Calculated properties

Compound & Space group & Case & Method & Remark & Result & experiment \\
\hline
MgAl2HfO6 & P4/mmm & - & GGA-PBEsol & - & computed minimum direct band gap 2.878 eV & - \\
monoclinic InGaS$_{3}$ & C2/m & +2% biaxial strain in the (100) plane & PBE0@PBE & - & computed minimum direct band gap 2.134 eV & unstrained InGaS3 (P61): band gap 2.73 eV (imaging spectroscopic ellipsometry) \\
hexagonal ordered W$_{0.5}$Mo$_{0.5}$STe & P-6m2 & +1% uniaxial strain along [0001], other dimensions held & r²SCAN & - & computed VBM–CBM gap 0.00 eV & - \\
Cd5S4Se & I-4m2 & - & GGA-PBEsol & - & computed VBM–CBM gap 0.81 eV & - \\
Zn3P2 & Ia-3 & at 10 GPa & GGA-PBEsol & doubtful: the gap is so narrow that the bands may be crossed or inverted & computed VBM–CBM gap 0.09 eV & Zn3P2 (P42/nmc) at ambient pressure: band gap 1.5 eV (300 K, direct) \\
orthorhombic NbMo & Cmmm & at 8 GPa & GGA-PBE & - & lowest optical phonon frequency at Γ (imaginary shown as negative) 196.6 cm⁻¹ & - \\
monoclinic YLuSi$_{2}$O$_{7}$ & C2/m & -0.5% biaxial strain in the (100) plane & HSE06@PBE & - & computed VBM–CBM gap 6.68 eV & - \\
anatase TiO$_{2}$ & I4$_{1}$/amd & - & SCAN & - & directional harmonic mean hole mass ⟨1/m$_{h}$*⟩⁻¹ 1.455 m0 & hole mass 0.8 m_e (anatase) \\
trigonal GeCd$_{3}$Zn$_{2}$O$_{6}$ & P3m1 & - & LDA & - & DOS within ~0.4 eV of E$_{F}$ 0.069 states/eV per atom & - \\
cubic PbZrO$_{3}$ & - & - & GGA-PBEsol & - & computed minimum direct band gap 2.356 eV & - \\
monoclinic ordered Si$_{2.5}$Ge$_{0.5}$N$_{4}$ & Cc & -2.4% uniaxial strain along [100] & GFN1-xTB (tight binding) & - & mean atomic volume 11.5 A^3/atom & - \\
GeSiN2O & Cm & -3.6% biaxial strain in the (001) plane & SCAN & - & strain energy 32.08 meV atom⁻¹; half-trace of the in-plane stress tensor (compression negative) -11.38 GPa & - \\
hexagonal TaCrAlC & P6$_{3}$mc & - & PET-OMat-S (machine-learned potential) & - & lowest optical phonon frequency at Γ (imaginary shown as negative) 67.12 cm⁻¹ & - \\
monoclinic Cu$_{2}$ScAlO$_{4}$ & C2/m & on the lattice of Cu2InAlO4 & r²SCAN & - & conduction-band effective mass 0.67 m0 & - \\
hcp Al & P63/mmc & - & GGA-PBEsol & - & bulk modulus K 79 GPa & Al (fcc, Fm-3m): bulk modulus 72.2 GPa (298 K) \\
defect chalcopyrite CdGa$_{2}$Te$_{4}$ & I-4 & -0.75% uniaxial strain along [001] & HSE06@PBE & - & computed VBM–CBM gap 1.68 eV & - \\